Calculations on Pt<sub>7</sub>Ni<sub>3</sub> (space group C2/m) with r²SCAN yield a mass density of 18.15 g cm⁻³, a formation energy with respect to competing phases of 22 meV per atom, a crystal binding energy relative to isolated atoms of 5.47 eV atom⁻¹ and a N(E<sub>F</sub>) of 0.99 per eV per atom. Calculations on the Sn<sub>2</sub>NiLa(131) surface (space group Cmcm) (no spin) with r²SCAN yield a specific surface energy of 0.87 J/m². With r²SCAN, we obtain for the Pb<sub>4</sub>In<sub>4</sub>Ca(101) surface (space group I4/mmm) a work function of 3.80 eV. With DD-RSH-CAM with spin-orbit coupling, we obtain for LaMg2TaN4 (space group P3121) a calculated E<sub>g</sub>^dir − E<sub>g</sub> (DD-RSH-CAM) of 0.16 eV. With r²SCAN, we obtain for antifluorite dilithium oxide a Debye sound velocity of 6.62 km s⁻¹, a maximum speed of sound in any direction of 10.27 km s⁻¹, a slowest speed of sound in any crystal direction of 5.54 km s⁻¹, an acoustic impedance Z (polycrystal) of 19.8 MRayl and a Cahill's glass limit of the phonon thermal conductivity at 300 K of 1.84 W/mK. Calculations on CdBiBa<sub>2</sub>O<sub>6</sub> (space group R-3) with r2SCAN+rVV10 yield a transport spin polarization (negative if minority spins dominate) of 0.00 %, a root mean square Fermi velocity of 3.45 10⁵ m/s, a minimum directional plasma frequency of 2.54 eV, a ρλ product of 25.6 10⁻¹⁶ Ω m², a best-axis ρλ product of 23.8 10⁻¹⁶ Ω m² and a product of bulk resistivity and mean free path along the least favourable axis of 26.7 10⁻¹⁶ Ω m². With r²SCAN, we obtain for NiCuAl3 (space group P3m1) a ΔE<sub>f</sub> of -0.46 eV atom⁻¹. Calculations on AlCuSr<sub>2</sub>O<sub>5</sub> (space group Ima2) with r²SCAN yield a ΔE<sub>f</sub> of -2.48 eV atom⁻¹. Calculations on Dy<sub>2</sub>O<sub>2</sub>Se (space group P-3m1) with r²SCAN yield a volume of 17.2 A^3/atom. With r²SCAN, we obtain for the Al<sub>2</sub>CuSi<sub>2</sub>As<sub>5</sub>(-122) surface (space group P1) (remark: may be polar) a specific surface energy of 0.83 J/m². Calculations on Cd<sub>2</sub>YKTe<sub>4</sub> (space group P-3m1) with G0W0@r2SCAN (with r2SCAN's spin-orbit coupling added) yield a calculated smallest direct gap from G0W0 with spin-orbit coupling of 2.08 eV and a smallest vertical gap minus band gap by single-shot GW including spin-orbit effects of 0.00 eV. Calculations on SnGe<sub>2</sub>O<sub>6</sub> (space group Pbcn) with r²SCAN yield a volume of 10.0 A^3/atom. Calculations on gallium sesquitelluride (space group I-42d) with r2SCAN+rVV10 yield a K<sub>0</sub> of 35 GPa. With r2SCAN+U+rVV10, we obtain for Pb2MgMn2Se3Br4 (space group C2/m) a volume of 25.9 A^3/atom. Experimentally, Bi2SiO5 (monoclinic ferroelectric, Cc) has a bulk modulus of 69 GPa (300 K, high-pressure synchrotron powder XRD). Calculations on Bi2SiO5 (space group Cmc21) with r2SCAN+rVV10 yield a K<sub>0</sub> of 87 GPa. With r2SCAN with independent particles and HSE06's gap, we obtain for Nb<sub>7</sub>TaLi<sub>8</sub>O<sub>24</sub> (space group R3) an Abbe number of 27.5, a difference in optical absorption threshold between polarizations of 0.04 eV, an ε<sub>∞</sub> (IPA) of 4.59, a theoretical maximum solar cell efficiency for a film 500 nm thick of 0.0 % and an abs. coeff. (589 nm) of 0.00 per μm. With Eliashberg theory (on r2SCAN's linear response, with PBEsol's spin-orbit correction), we obtain for Sr2Rh3Ir2B4 (space group Fmmm) an intrinsic coherence length ξ<sub>0</sub> (r²SCAN, SOC-corrected where applicable) of 1004 nm, a r2SCAN λ⟨ω²⟩ with spin-orbit correction where applied of 622 meV² and a logarithmic average phonon frequency ω<sub>log</sub> in r2SCAN, including any spin-orbit correction of 27.9 meV. Calculations on ScNb3N4 (space group Pm-3m) with r²SCAN yield a rigidity modulus of 158 GPa and an elastic modulus of 403 GPa. With r²SCAN, we obtain for LaScPd2Bi2 (space group R3m) a ΔE<sub>f</sub> of -0.98 eV atom⁻¹. Calculations on GeAsSe (space group P-3m1) with r2SCAN+rVV10 yield a ΔE<sub>f</sub> of -0.15 eV atom⁻¹. With r2SCAN, an upper bound, we obtain for Rb3Bi2SbF12 (space group Pna21) a stabilisation energy of the polar phase relative to the non-polar reference of 4.0 meV per atom and a barrier height ΔE for switching the polarization from +P to −P of 16.8 meV per atom. Calculations on phosphoryl trifluoride (space group P-3m1) with r2SCAN+rVV10 yield a rigidity modulus of 5 GPa and an elastic modulus of 14 GPa. With r2SCAN+rVV10, we obtain for NiSnSe (space group P213) a calculated E<sub>gap</sub> of 0.00 eV. With HSE, we obtain for Sc<sub>4</sub>C<sub>3</sub> (space group I-43d) a ΔE<sub>f</sub> of -0.59 eV atom⁻¹.